Simulation summary

Calculations on SiBr3At (#31) with HSE06+BSE yield an EB of the lowest-lying direct exciton of 1.962 eV.

Calculations on Sr2SiGeH12 (#166) (biaxially strained by +2.4% in the (0001) plane, cell otherwise fixed) with MACE-MPA-0+D3(BJ) (machine-learned potential) yield a strain energy of 2.987 meV per atom and an average in-plane normal stress (+ tensile, − compressive) of 1.900 GPa.

Calculations on TiPt2Se3Te3 (#156) with rVV10 yield a frequency of the lowest Γ-point optical mode (negative values denote imaginary frequencies) of 25.71 cm⁻¹.

With LDA, we obtain for Np3Te4 (#220) an E_form of -0.36 eV atom⁻¹.

With LDA, we obtain for ZrIrSi (#189) (remark: doubtful: it includes the strain energy of another functional's geometry) an E_form of -1.13 eV atom⁻¹.

Calculations on Ag6BiSbS4Se4 (#1) with r2SCAN yield a mean atomic volume of 26.1 Å³/atom.

With HISS, we obtain for IrCo5Ag2 (#38) (-1% [001] uniaxial strain) a mean density of states in a window of roughly ±0.2 eV centred on EF of 0.321 states/eV per atom, a spin polarization near EF of -40.04 % and a maximum spin magnetic moment on a single atom of 2.099 Bohr magnetons.

Calculations on TiNbSb (#129) with HSE06 yield an E_form of -0.41 eV atom⁻¹.

With r2SCAN, we obtain for PdF3 (#167) (+1.2% equibiaxial strain in (10-10)) a mean atomic volume of 13.2 Å³/atom. In the lab, unstrained PdF3 (R-3c) shows a volume of 12.78 Å³/atom (diffraction).

Calculations on CdZnGeSe4 (#82) (-4.5% equibiaxial strain in (001)) with r2SCAN yield an electron effective mass m* of 0.17 m₀.

Calculations on Mg2MnN3 (#2) (-2% [001] uniaxial strain) with HSE06 (remark: doubtful: the k-points may have missed a band edge, or a crossing of bands) yield a calculated smallest valence-to-conduction band gap at the same k-point of 2.112 eV.

Calculations on C2H8Cl2N4Te2Zn (#2) with rVV10 yield a frequency of the lowest Γ-point optical mode (negative values denote imaginary frequencies) of 30.60 cm⁻¹.

With rev-vdW-DF2, we obtain for GeAs4STe6 (#164) (+1% equibiaxial strain in (0001)) a strain energy of 1.427 meV per atom and an average in-plane normal stress (+ tensile, − compressive) of 0.856 GPa.

Calculations on Fe2CuAl2Ga (#139) with MVS (remark: doubtful) yield a spin polarization near EF of -64.68 %.

With BLYP, we obtain for Ga2Hf2O7 (C2/m) a hole effective mass mh* harmonically averaged over directions of 1.817 m₀.

With PBEsol, we obtain for PbNa2GeO4 (#23) a hole effective mass mh* harmonically averaged over directions of 1.060 m₀.